crystal; symmetry; case; expt.; theory; remark; result
CuAlCl4; I-4; -; -; PET-OMAD-S (machine-learned potential); -; E_f -1.19 eV/atom
Ir4Cu3; R3; -; -; rMS-RPBEl; -; density of electronic states g(E) within roughly 0.2 eV on either side of the Fermi level 0.978 states/eV per atom
copper stannate; Pnma; -; -; DFT-LDA; doubtful: it includes the strain energy of another functional's geometry; E_f -1.30 eV/atom
HgLi2SiSe2Te2; Fmm2; -; -; r2SCAN meta-GGA; -; average volume per atom 27.3 Å3/atom
perovskite strontium ferrate(IV); -; -; saturation moment per atom 0.7 μB (in a saturating field, 4 K, pulsed-field magnetization along [111]); v2-sregTM; -; total magnetic moment per atom 0.71 μ_B/atom
Ag2CuSnS4; Fmm2; -; -; HSE06 hybrid DFT; -; B0 61 GPa
SnPb2SSe2; Imm2; -; -; rev-vdW-DF2; -; average volume per atom 29.0 Å3/atom
Ga5P4As; R3m; -; -; DFT (PBEsol); without LO-TO splitting; maximum zone-center phonon frequency (no LO-TO splitting) 378 cm-1
Lu3C; Immm; -; -; HISS; -; B0 65 GPa
Al2GaIn2N5; R3m; -; -; r2SCAN+D3(BJ)-ATM; -; hole conductivity effective mass (directional harmonic mean) 0.456 m₀
MoBa3O6; C2/m; +2% biaxial strain in the (010) plane; -; r2SCAN meta-GGA; -; "energy difference ΔE with respect to the unstrained lattice 6.400 meV/atom; average in-plane stress (tensile positive) 2.927 GPa"
Ba2TlSbO6; I4/m; at 8 GPa; -; r2SCAN meta-GGA; -; min. optical phonon freq. at Γ (imag. as negative) 54.50 cm-1
Ta2Pb; Cmcm; -; -; DFT (PBEsol); -; E_f 0.33 eV/atom
In2PSb; P3m1; -; -; HISS; -; theoretical bandgap 0.24 eV
silicon ditelluride; Ibam; -; -; HSE06+D3(BJ); -; theoretical minimum direct energy gap 0.657 eV
SnNa2GeBr6; R3; -; -; SCAN+rVV10; doubtful: it includes the strain energy of another functional's geometry; E_f -1.27 eV/atom